Simulation summary

Within r²SCAN, Be on In's site next to Mg on In's site in zinc-blende InP in F-43m (charge 0, Cs symmetry, local vibrational mode: the 2nd highest of 11 found about its light atoms) (remark: the defect has a further local mode, which wasn't calculated; further local modes may be missing) is found to have a fractional contribution of the defect's beryllium atom to the kinetic energy of the mode of 0.83, a higher of the kinetic energy distribution (KED) fractions for the 2 phosphorus atoms 2.19 Å from the defect's beryllium of 0.08, a mode KE fraction on one P at 2.19 Å from defect Be (lower of 2 values) of 0.08 and a vibration angle of the defect's Be atom from a ⟨110⟩ direction of 0 deg.
Within r²SCAN, a complex of interstitial H and an In-site vacancy in monoclinic InGaZnO₄ in P2/m (cation-ordered structure, In site coordinated by 6 O, average distance 2.19 Å, total magnetic moment 1 μB for q = -1 and 0 μB for q = -2) (remark: such barriers missed their lab check, and real ones can be far lower) is found to have a classical electron-capture energy barrier from the crossing of the configuration-coordinate curves, initial charge -1 of 0.18 eV.
Within TASK, a regular Hf atom (as a self-trapping site) near the interface of HfO2/nitrided SiO2 on Si(001) (d = 3.3 Å on the amorphous HfO₂ side of interface 3 (second SiO₂/HfO₂ interface), coordinated by 5 O) (remark: one site in one model; shallow levels aren't counted) is found to have a defect charge stable across the Si bandgap of 0.00 e.
A Zn atom (bonded to 4 O; 3.97 Å from the defect) at an O vacancy holding one H (charge -1; as H on metal; the missing O was bonded to 3 In; nearest metals In at 1.7 Å, In at 2.3 Å, In at 2.5 Å, In at 3.0 Å and In at 3.0 Å) in amorphous oxide of In and Zn in the atomic ratio 2:1 was studied in HSE06 on r2SCAN geometries (remark: such values missed their lab check; a learned potential made the glass; the structure isn't a minimum in HSE06; it may ionize in a larger cell; metals trap two of the electrons, and in HSE06 such forms are almost never as stable as charge +1), where its nuclear quadrupole coupling constant C_Q of ⁶⁷Zn equals -20.3 MHz.
Within HSE, a Pd-on-Ti substitution in anatase TiO₂ is found to have a luminescence band width at 300 K for capture of a hole by the defect with charge -1 of 0.68 eV.
A complex of a vanadium-on-Si substitution and a Cl-on-C substitution in 4H-SiC in P6₃mc (4H polytype, charge -1, spin 3/2, on the hexagonal site of C and the hexagonal site of Si, about Cs symmetry, nucleus: Si with 4 C at 1.85 to 1.90 Å, 2.78 Å from the atom with the most spin, mean of 2 alike) was studied in HSE (remark: the isotropic part lacks core polarization), where its ²⁹Si principal hyperfine coupling constant (smallest in magnitude) equals -6.00 MHz, its ²⁹Si principal hyperfine coupling constant (intermediate in magnitude) equals -7.72 MHz and its largest-magnitude principal component of A(²⁹Si) equals -8.72 MHz.
gaseous RuI2(CO)3 (name: tricarbonyldiiodoruthenium) was studied in binary-encounter-Bethe (BEB) theory on G0W0 levels//ωB97X-D3(BJ) (remark: not checked against measurements), where its k_ion (Maxwellian electrons, kBT = 2 eV) equals 1.3e-15 m³/s, its k_ion (Maxwellian electrons, kBT = 3 eV) equals 8.7e-15 m³/s, its k_ion (Maxwellian electrons, kBT = 5 eV) equals 4.6e-14 m³/s and its k_ion (Maxwellian electrons, kBT = 10 eV) equals 2e-13 m³/s.
Clᵢ migration in trigonal W₂C in P3̄1m (along the fastest axis, parallel to the (001) plane, HCl and H₂ partial pressures of 1 bar each, dilute-solution approximation, compound formation neglected) was studied in r2SCAN + harmonic transition-state theory (remark: not checked against measurements; reaching this path from the most stable site may cost more), where its log₁₀ of the permeability Φ (atoms m⁻¹ s⁻¹) at 100 °C equals -85.0, its log₁₀ of the permeability Φ (atoms m⁻¹ s⁻¹) at 400 °C equals -39.8 and its log₁₀ of the permeability Φ (atoms m⁻¹ s⁻¹) at 800 °C equals -18.7.
Within ωB97X-D3(BJ), the reactant-complex minimum on the gas-phase potential energy surface for the oxidative addition RhCl₃ + PH₃ → RhH(PH₂)Cl₃ (singlet state) is found to have a distance between the P and H atoms whose bond is broken in the reaction of 1.41 Å, a Mayer bond order (MBO) of the P–H bond cleaved during the reaction of 0.93, a Rh-P bond distance (bond that forms during the reaction) of 2.14 Å, a Mayer bond index of the Rh-P bond that the reaction creates of 1.13, a Rh-H bond distance (bond that forms during the reaction) of 2.98 Å and a Mayer bond index of the Rh-H bond that the reaction creates of 0.02.
Within HSE06 on r2SCAN+rVV10 geometries, polar orthorhombic (Pca21) HfO2 with La on 6.25% of the cation sites and compensating vacancies on 1.56% of the O sites ((001) film at +3% biaxial strain, one quasi-random Hf30La2O63 cell, uniform polarization reversal with oxygen crossing the cation planes, through Pbcm) (remark: not checked against measurements) is found to have a ferroelectric switching energy barrier of 204.9 meV per formula unit.
Within LDA, ferroelectric Pca21-phase HfO₂ with uncompensated V_O (3.12% of O sites) ((001) film, in-plane strain +2% (biaxial), Hf₃₂O₆₂ cell, uniform P → −P via Pbcm, O ions crossing cation planes) (remark: not checked against measurements) is found to have a ferroelectric switching energy barrier of 122.9 meV per formula unit, a ΔE between final and initial polarization states, E_final − E_initial, with dopants kept on their original sites of 0.0 meV per formula unit and a Ps = ΔP/2 along the c axis of 66.4 μC/cm2.
Within RPBE on r2SCAN geometries, interstitial vanadium diffusion in hexagonal Ti₅Si₃ in P6₃/mcm is found to have a V magnetic moment at the saddle point of 0 Bohr magnetons.
diffusion of the interstitial C in bulk θ-CuAl2 was studied in rev-vdW-DF2 (remark: the same calculation in r2SCAN missed its lab check), where its migration energy (Em) equals 0.80 eV.
A Ga atom (bonded to 5 O at 1.86 to 1.98 Å) (the higher in coupling of 2 such) in amorphous oxide of In and Ga in the atomic ratio 1:5 (pristine, quenched model 7) was studied in r2SCAN with semicore states (remark: such values missed their lab check; a learned potential made the glass), where its quadrupole interaction constant C_Q of the ⁷¹Ga nucleus equals -14.3 MHz.
Within r²SCAN, the 15 O atoms (those within 4 Å of the defect) at an O vacancy holding one H (charge -1; as H on metal; the missing O was bonded to 3 In and 1 Ga; nearest metals Ga at 1.7 Å, In at 2.0 Å, In at 2.4 Å, In at 2.7 Å and In at 2.9 Å) in amorphous oxide of In and Ga in the atomic ratio 1:1 (remark: not checked against measurements; a learned potential made the glass; the structure isn't a minimum in HSE06; it may ionize in a larger cell; metals trap two of the electrons, and in HSE06 such forms are almost never as stable as charge +1; without the cell's charged background, about 0.2 eV higher per unit of positive charge) is found to have a mean initial-state O 1s core-level shift (CLS) in binding energy vs. the same atoms without the defect of -0.03 eV.
An O atom (bonded to 3 In; 3.66 Å from the defect) at interstitial H (charge +1; as a hydroxyl; nearest metals In at 2.6 Å, In at 2.8 Å, In at 2.8 Å, Ga at 3.3 Å and In at 3.6 Å) in amorphous oxide of In and Ga in the atomic ratio 2:1 was studied in r²SCAN (remark: such values missed their lab check; a learned potential made the glass; the sign means little, as η is near 1), where its C_Q(¹⁷O) equals 3.21 MHz and its quadrupolar asymmetry parameter ηQ equals 0.92.
Within RPBE, Ge dangling bond back-bonded to two Ge and one O near the HfO₂/Ge(001) interface (0.4 Å into the Ge from interface 2, the lower (001) face of Ge against HfO2, total charge 0, reaction: Ge-H + H′2 → Ge-H′ + HH′) (remark: one path at one site in one model; an end point may not be fully relaxed; not checked against measurements) is found to have a relative energy of the final state (zero = neutral passivated site alone + H₂ gas) of 0.92 eV.
Within r2SCAN-D4/SMD//B3LYP-D4, the aqueous cleavage of the Si-N bond of SiF3-NHCH3 (a cluster model of SiCN) by water (3 further explicit waters, in pure water, associative path) (remark: this method missed its lab check; in ωB97M-V/SMD it lies below a neighboring minimum, so is no barrier from that side) is found to have a ΔG‡(TS1) vs. separated reactants (Si–O formation, 25 °C) of 22.2 kJ/mol and a G_rel of the 3rd TS (2 H transfers, T = 25 °C, separated reactants as reference) of -2.2 kJ/mol.
the reactant complex of the gas-phase abstraction Cu(iPr-amd) + NH2 → Cu(CH3CH(CH2)NC(CH3)NCH(CH3)CH3) + NH3 (doublet; iPr-amd: N,N'-diisopropylacetamidinate) was studied in r2SCAN-D4//ωB97X-D3(BJ) (remark: not checked against measurements), where its relative enthalpy at 298 K (vs. separated reactants) equals -271.2 kJ/mol.
Measurements on Rh2Si (Pnma) find a = 5.41, b = 3.93, c = 7.38 Å (X-ray diffraction, on the paper's own axes). orthorhombic Rh₂Si in Pnma (Co₂Si prototype, lattice parameters ordered b < a < c) was studied in GGA-PBEsol, where its a-axis lattice constant equals 5.357 Å, its cell parameter along the b axis equals 3.923 Å and its lattice parameter c equals 7.401 Å.
Within r2SCAN+rVV10, orthorhombic antipolar HfO₂ (space group No. 61, Pbca) containing lanthanum on 12.5% of its cation sites and charge-balancing oxygen vacancies on 3.12% of its O sites (polar-phase (111) in-plane lattice, ε∥ = +2%, this phase in its lowest-energy epitaxial orientation, single quasirandom Hf₂₈La₄O₆₂ supercell) is found to have a mean Bader net atomic charge on lanthanum of 2.15 e, a mean Bader net atomic charge on hafnium of 2.72 e and a mean Bader net atomic charge on oxygen of -1.37 e.
Within r²SCAN, Y on La's site next to interstitial O in hexagonal La2O3 in P-3m1 (charge 0, at a 6-fold site of O, C1 symmetry, local vibrational mode: the only one, mainly a stretch of O-O) (remark: its lab check passed, but had no case like this) is found to have a mode frequency (harmonic) of 928 cm⁻¹, an ω_harm (¹⁶O→¹⁸O at defect O) of 901 cm⁻¹ and an ω_harm (¹⁶O → ¹⁸O at an O 1.46 Å from the defect O) of 902 cm⁻¹.
Within r2SCAN+rVV10, an isolated C adatom on Nb(110) (remark: not checked against measurements; one such structure, met by chance) is found to have a ΔE_ads relative to the free atom, after incorporation into or rearrangement of the surface of -8.587 eV.
The band of the symmetric C-H stretch of CH2 bonded to C and Si (one mode per cell) at the reacting site after the step O-H* + Si(nPr)Cl3 → O-Si(nPr)Cl2* + HCl on hydroxylated monoclinic HfO2(-111), with 2.3 terminal OH and 2.3 bridging OH per nm² (1.3 nm² cell) was studied in GGA-PBEsol (remark: such values missed their lab check in r2SCAN+rVV10; the product may have lower forms), where its harmonic normal-mode frequency equals 2932 cm⁻¹.